Computed values

Crystal & Space group & Functional & Volume per atom [A^3/atom] & experimental value \\
\hline
In2 Li1 Sb1 Te2 & I-4m2 & r2SCAN+rVV10 & 33.3 & - \\
B1 Be1 Dy1 Ru1 & P212121 & r2SCAN meta-GGA & 13.3 & - \\
Co3 Ga13 Rb2 & Pmma & r2SCAN+rVV10 & 18.5 & - \\
Cu2 Na1 S4 Sb1 & I-4 & HSE06+D3 & 20.9 & - \\
Ga6 Y1 & P4/nbm & r2SCAN meta-GGA & 18.9 & volume 19.07 Å³/atom (diffraction) \\
B15 C3 Li1 Mg1 N12 & P-3 & r2SCAN meta-GGA & 9.4 & - \\
Be1 Na3 P3 Zn2 & Cmcm & r2SCAN meta-GGA & 18.9 & - \\
CdSnF4 & C2/c & DFT (PBEsol) & 15.1 & - \\
Re2SiP2 & Pbcn & r2SCAN meta-GGA & 14.1 & - \\
C2 Pb1 Si1 & P3m1 & DFT (PBEsol) & 13.9 & - \\
CoAlO3 & P21/c & r2SCAN meta-GGA & 8.5 & - \\
Li4Hg29Mn2Se32 & Cmm2 & r2SCAN+rVV10 & 27.8 & - \\